DFT results

compound  symmetry  system  method  remark  result  observed
BiAlPAs  P3m1  -  PBE+D3(BJ)  without LO-TO splitting  highest-frequency Γ mode without LO–TO splitting 446 1/cm  -
orthorhombic PtNiGe$_2$  Pmc2$_1$, orthorhombic  (001) in-plane biaxial strain of +2.4%  PBE  -  calculated band gap 0.00 eV  -
orthorhombic Ba$_2$YTaF$_{12}$  C222, orthorhombic  -  LDA  -  volume per atom 14.5 Å³ per atom  -
monoclinic InGa$_5$N$_6$  Cm, monoclinic  -  MACE-MPA-0 (machine-learned potential)  -  E$_f$ -0.42 eV atom⁻¹  -
rutile germanium oxide  P4$_2$/mnm, tetragonal  uniaxially strained by -0.75% along [110]  TASK  -  calculated minimum vertical band gap 2.594 eV  unstrained GeO2 (rutile, P42/mnm): band gap = 4.6 eV
NiAs-type titanium monosulphide  -  -  MS2  -  calculated band gap 0.00 eV  -
rhombohedral Ga$_8$P$_3$NAs$_4$  R3m, rhombohedral  -  GFN1-xTB (tight binding)  without LO-TO splitting  highest-frequency Γ mode without LO–TO splitting 333 1/cm  -
cubic perovskite bismuth iron oxide  -  -  PBEsol  -  magnetization M 0.55 μB/atom  BiFeO3 (perovskite): saturation moment per atom = 0.01 μB (in a saturating field, 5 K, weak ferromagnetism of canted antiferromagnet, epitaxial film, SQUID magnetometry)
orthorhombic MgCo$_3$O$_4$  Amm2, orthorhombic  -  PET-OMat-S (machine-learned potential)  not the ground state; without LO-TO splitting  highest-frequency Γ mode without LO–TO splitting 561 1/cm  -
trigonal ordered GaP$_{0.5}$As$_{0.5}$  P3m1, trigonal  -  LDA  -  volume per atom 20.9 Å³ per atom  -
orthorhombic CsBaI$_3$  Pnma, orthorhombic  -  r²SCAN  -  length of lattice vector a 9.326 Å; length of lattice vector b 5.334 Å; c 20.42 Å; crystallographic density D$_x$ 4.256 g/cm³; average distance from each atom to its closest neighbor 3.540 Å; smallest first-neighbour distance of barium 3.423 Å  CsBaI3 (phase not stated): density = 4.8 g/cm³ (single crystal, Eu-doped)
monoclinic Ge$_{11}$Si$_3$  Cm, monoclinic  -  PET-OMAD-S (machine-learned potential)  -  Hill-averaged shear modulus G$_H$ 42.17 GPa; VRH Young's modulus 105.2 GPa; Poisson's ratio (Voigt–Reuss–Hill average) 0.247; empirical Vickers hardness estimate 6.367 GPa; polycrystalline P-wave velocity 5.144 km/s; v$_t$ (polycrystal) 2.981 km/s  -
orthorhombic cobalt digermanide (CoGe$_2$)  Cmce, orthorhombic  ε$_{biax}$ = +1% in the (001) plane, all other strains zero  PBEsol  -  density of states within about 0.4 eV of the Fermi energy 0.426 states/eV per atom; strain-induced change in total energy 2.925 meV atom⁻¹; average in-plane normal stress (+ tensile, − compressive) 3.343 GPa  -
hexagonal Ba$_2$AgAuAs$_2$  P$\bar{6}$m2, hexagonal  -  LDA  -  volume per atom 25.8 Å³ per atom  -
NiCo5Pd2  P3m1  -1.5% biaxial strain in the (0001) plane  r²SCAN  -  magnetization M 1.27 μB/atom  -
cubic KLaHfRuO$_6$  F$\bar{4}$3m, cubic  -  PBEsol  -  length of lattice vector a 7.967 Å; crystallographic density D$_x$ 7.271 g/cm³; average distance from each atom to its closest neighbor 2.134 Å  -
tetragonal ordered In$_{0.5}$Ga$_{0.5}$N  P$\bar{4}$m2, tetragonal  -  GW (G0W0@PBE)  -  calculated band gap 0.71 eV  In0.5Ga0.5N (alloy, wurtzite, P63mc): band gap = 1.75 eV (film, 295 K, optical absorption)
monoclinic ordered In$_{0.5}$Al$_{0.5}$As$_{0.5}$Sb$_{0.5}$  Pm, monoclinic  -  revPBE+D3(BJ)  -  calculated band gap 0.24 eV  -
monoclinic ordered In$_{0.5}$Ga$_{1.5}$O$_3$  Cm, monoclinic  -  PBEsol+D3(BJ)  -  calculated minimum vertical band gap 1.815 eV  In0.5Ga1.5O3 (alloy, monoclinic beta-Ga2O3 type (dominant), C2/m): band gap = 4.55 eV (film)
CoZnO3  R-3  +0.5% uniaxial strain along [0001]  PBEsol  -  volume per atom 9.3 Å³ per atom  -
Bi$_2$Al$_2$As$_3$I$_3$  -  two-dimensional crystal, lattice fixed to that of Bi$_2$Al$_2$As$_3$Br$_3$  optB88-vdW  doubtful  E$_{vac}$ − E$_{CBM}$ 4.18 eV  -
trigonal B$_3$NPAs  P3m1, trigonal  -  HSEsol  -  calculated band gap 1.11 eV  -
rutile tin(IV) oxide  P4$_2$/mnm, tetragonal  (110) in-plane biaxial strain of +1.2%  LAK  -  strain-induced change in total energy 5.493 meV atom⁻¹; average in-plane normal stress (+ tensile, − compressive) 6.248 GPa  -
trigonal ScTlMo$_2$O$_8$  P$\bar{3}$m1, trigonal  uniaxially strained by +2.4% along [0001]  PBEsol  -  mean transverse strain ε$_{trans}$ -0.331 %  -